Calculated properties

At the WC level, CsKTeCl6 (F-43m) shows a calculated band gap of 2.63 eV.

At the r²SCAN level, Ga3AlAs3Sb (Pmm2) shows a hole mass (harmonic mean over directions) of 0.131 m_e.

At the RPBE level, cubic Hf3N4 (I-43d, No. 220) shows a mean electron mass of 0.37 m_e.

At the GGA-PBE level, ordered Ga0.8Al0.2P (Imm2, No. 44) ((010) biaxial strain, ε = -0.5%) shows a longest distance from Al to its first shell of neighbours of 2.378 Å and a strain normal to the (010) plane of 0.269 %.

According to GGA-PBEsol, proustite Ag3AsS3 (ε_[0001] = -1.5%, uniaxial) has a calculated smallest direct gap of 1.416 eV. Experimentally, unstrained Ag3AsS3 (R3c) has a smallest direct gap of 2.17 eV (optical absorption).

At the GGA-PBE level, Ga3PSb2 (Imm2, No. 44) shows a volume of 26.6 Å³/atom.

According to PET-MAD-S 1.6+D3(BJ) (machine-learned potential), ordered CdTe0.25S0.75 (P-43m, No. 215) (ε_[111] = +0.8%, uniaxial) has a lowest optical phonon at the zone centre (negative if imaginary) of 43.15 cm⁻¹.

According to r²SCAN, the Mn-Fe compound MnFe3 (P-6m2, No. 187) has a volume of 10.0 Å³/atom.

According to PW91, HfZr2CN2 (I4mm) (+2.4% biaxial strain in the (001) plane) has a calculated band gap of 0.00 eV.

At the GGA-PBE level, SnSi2C3 (Imm2, No. 44) (fixed GeSi2C3 cell) shows a calculated band gap of 0.00 eV.

According to WC, SnSi3 (P3m1) (+1.6% uniaxial strain along [11-20]) has a calculated band gap of 0.00 eV.

At the PET-MAD-S 1.6 (machine-learned potential) level, ordered Al0.75Ga0.25Te (I422, No. 97) shows a volume of 28.8 Å³/atom.